Simulation summary

With r2SCAN, we obtain for Ag32 F39 I1 Li8 in P4, tetragonal a volume of 13.4 Å³/atom.
With a Pourbaix diagram (r2SCAN, with tabulated energies of ions and oxides), we obtain for Ba2 H1 Hf1 Lu1 O5 in Cmcm, orthorhombic (pH: 7) a driving force to decompose in water at pH 7 and 1.23 V of 0.72 eV per atom, a share of its atoms other than O and H that dissolve or leave as gas at pH 7 and 1.23 V of 75 % and a volume of the solids with oxygen that it turns into at pH 7 and 1.23 V, over its own of 0.2.
With HSE06, we obtain for Cl2 Ge1 Se1 in Pna2_1, orthorhombic an energy of formation of -0.77 eV/atom.
Calculations on the (20-1) surface of Cu2 Mg3 in C2/m, monoclinic with LDA yield a surface energy of 1.00 J/m2.
With r2SCAN, we obtain for CsCl-type LaCd a shear modulus of 18 GPa and a Young's modulus of 49 GPa.
With r2SCAN, we obtain for the (111) surface of Ni4 Zn1 Zr1 in F-43m, cubic (no spin) a surface energy of 2.14 J/m2.
Calculations on the (0001) surface of C3 Mo1 Re1 Rh2 Ti2 in R3m, rhombohedral with r2SCAN yield an adsorption energy of H2O by r2SCAN of -0.59 eV, an adsorption energy of NH3 by r2SCAN of -1.12 eV and an adsorption energy of H2O less that of NH3 by r2SCAN of 0.52 eV.
With HSEsol, we obtain for Cs17 Li1 Pr18 S36 in P3m1, trigonal (remark: 4f moments left out) a net moment of 0.00 μB/atom.
With r2SCAN, we obtain for TlIO3 in R3m a shear modulus of 15 GPa and a Young's modulus of 37 GPa.
Calculations on the (111) surface of Mg1 Pt4 Sn7 in P-43m, cubic (slab: large) with BEEF-vdW, on RPBE's structures yield an adsorption energy of O by BEEF-vdW of 0.40 eV, an adsorption energy of CO by BEEF-vdW of -0.58 eV and an adsorption energy of O less that of CO by BEEF-vdW of 0.98 eV.
Calculations on Ni5Ta4O15 in R-3 with r2SCAN yield a density of 7.91 g/cm³, an energy above competing phases of 68 meV/atom and a cohesive energy of 6.32 eV/atom.
Calculations on the (10-10) surface of Ba1 Ca1 O4 Si1 in P3, trigonal with r2SCAN (remark: perhaps lowered by a distortion) yield a surface energy of 1.05 J/m2.
Calculations on N49 Nb29 in Cm, monoclinic with PBEsol yield a net moment of 0.00 μB/atom.
With r2SCAN+rVV10, we obtain for Al2 Bi1 Sb1 in R3m, rhombohedral a net moment of 0.00 μB/atom.
With r2SCAN, we obtain for the (110) surface of Fe1 Mo1 Sn1 in F-43m, cubic (no spin) a surface energy of 2.24 J/m2.
With r2SCAN, we obtain for TiNiSi-type LaPtSn in Pnma an energy of formation of -1.15 eV/atom.
Calculations on AgGaP2S6 in C2 (orbitals: Ag Ga P S) with r2SCAN+rVV10 yield an exfoliation energy of 16.8 meV/Å², a share of Ag s at the top of a free layer's filled states of 0.00 %, a share of Ag d at the top of a free layer's filled states of 21 %, a share of Ga s at the top of a free layer's filled states of 0.00 %, a share of Ga p at the top of a free layer's filled states of 0.00 % and a share of P s at the top of a free layer's filled states of 2 %.
With r2SCAN, we obtain for NaBa3SiS3 in Pban a net moment of 0.00 μB/atom.
Calculations on Sb1 Te5 in C2, monoclinic with r2SCAN+D4 yield a net moment of 0.00 μB/atom.
With r2SCAN, we obtain for Al10 Ge5 Ti4 V1 in I4/m, tetragonal a net moment of 0.08 μB/atom.
Calculations on Be7 Cs2 Fe1 Hf8 Te8 in P1, triclinic with r2SCAN+rVV10 yield a density of 7.47 g/cm³, an energy above competing phases of 34 meV/atom, a cohesive energy of 4.80 eV/atom and a states at Fermi level of 0.27 per eV per atom.
With HSE06 with independent particles, at 589 nm, we obtain for chalcopyrite BeSiN2 in I-42d (wavelength: 589) a refractive index at 589 nm, if that lies below the direct gap, on HSE06's bands of 2.03 and a birefringence at 589 nm, if that lies below the direct gap, on HSE06's bands of 0.001.
With r2SCAN+rVV10, we obtain for Be3 Te4 Zn1 in Pmn2_1, orthorhombic an energy of formation of -0.47 eV/atom.
Calculations on Li2 Mg1 S4 Sn1 in Pc, monoclinic with r2SCAN+rVV10 yield a calculated band gap of 3.03 eV.
With r2SCAN, we obtain for Al1 Ga1 In2 O6 in P-6m2, hexagonal a volume of 11.2 Å³/atom.
Calculations on Ca1 N16 O24 U1 Zr22 in Pm, monoclinic with r2SCANh yield a calculated band gap with spin-orbit coupling of 2.52 eV and an energy above competing phases of 30 meV/atom.
With r2SCAN, we obtain for the (112) surface of Ca4 La1 Pd3 in I4/mcm, tetragonal a work function of 2.56 eV.
Calculations on Al2 Be1 Cu1 Hf2 in C2/m, monoclinic with r2SCAN yield a spin polarisation of the current, negative for the minority spin of -23 %, a lowest plasma frequency of any direction of 4.05 eV, a highest plasma frequency of any direction of 4.28 eV, a resistivity times mean free path of 12.8 10⁻¹⁶ Ω m², a resistivity times mean free path, along the best axis of 12.4 10⁻¹⁶ Ω m² and a resistivity times mean free path, along the worst axis of 13.5 10⁻¹⁶ Ω m².
With r2SCAN+rVV10, we obtain for Cs2 Hf1 Se3 in C2/m, monoclinic an energy of formation of -1.54 eV/atom.
With r2SCAN, we obtain for the (111) surface of As2 O9 Sr5 in P1, triclinic (remark: perhaps lowered by a distortion) a surface energy of 0.75 J/m2.
Calculations on Sc3AsTe in P4/nmm with r2SCAN yield a bulk modulus of 65 GPa.
With r2SCAN+rVV10, we obtain for the (041) surface of I3 O1 Pa1 in Cmcm, orthorhombic a surface energy of 0.14 J/m2.